{"compound": "Li2ZnBr4", "space_group": "P-42m, No. 111", "method": "vdW-DF-cx", "volume [Å³/atom]": 27.4, "lab value": "Li2ZnBr4 (Pnma): volume = 24.79 Å³/atom (diffraction)"}
{"compound": "ScZrTaO6", "space_group": "P42nm, No. 102", "system": "(001)-plane biaxial strain: -1.2%", "method": "MACE-MPA-0+D3(BJ) (machine-learned potential)", "volume [Å³/atom]": 12.2}
{"compound": "Sc2InAl", "space_group": "P4/mmm, No. 123", "method": "r²SCAN", "volume [Å³/atom]": 20.8}
{"compound": "Nb3CN2", "space_group": "P-62m", "method": "r2SCAN+D3(BJ)-ATM", "volume [Å³/atom]": 11.0}
{"compound": "Sn3Ge5", "space_group": "R3m, No. 160", "method": "PBEsol", "volume [Å³/atom]": 27.3}
{"compound": "AlN", "system": "(11-20)-plane biaxial strain: -1.6%", "method": "PBEsol", "volume [Å³/atom]": 10.3, "lab value": "unstrained AlN (P63mc): volume = 10.43 Å³/atom (diffraction)"}
{"compound": "Ga2Te3", "space_group": "Cm", "method": "r²SCAN", "volume [Å³/atom]": 32.3}
{"compound": "Mg2Sc2Si2O", "space_group": "I4/mmm, No. 139", "method": "r²SCAN", "volume [Å³/atom]": 18.1}
{"compound": "Cd2Hg2ZnS5", "space_group": "I-4m2, No. 119", "system": "(001)-plane biaxial strain: -0.5%", "method": "PBEsol", "volume [Å³/atom]": 23.7}
{"compound": "Cd3Zn2Se2Te3", "space_group": "R3m", "system": "-1.5% biaxial strain in the (0001) plane", "method": "PET-OMat-S (machine-learned potential)", "volume [Å³/atom]": 30.4}
{"compound": "Y3InS6", "space_group": "R3, No. 146", "method": "HSE06", "volume [Å³/atom]": 24.4}
{"compound": "NaBiTi2O6", "space_group": "C2/m, No. 12", "method": "r²SCAN", "volume [Å³/atom]": 15.3}
{"compound": "Hg3ZnSTe3", "space_group": "R3m, No. 160", "method": "r2SCAN+D4", "volume [Å³/atom]": 30.9}
{"compound": "Cs2H2STe", "space_group": "Pm, No. 6", "method": "HSE06", "volume [Å³/atom]": 37.3}
{"compound": "C40 NbSi2", "space_group": "P6222, No. 180", "method": "optB88-vdW", "volume [Å³/atom]": 15.0, "lab value": "volume = 14.60 Å³/atom (diffraction)"}
{"compound": "CdIn2SnAs4", "space_group": "I-42m, No. 121", "method": "PET-MAD-S 1.6 (machine-learned potential)", "volume [Å³/atom]": 28.4}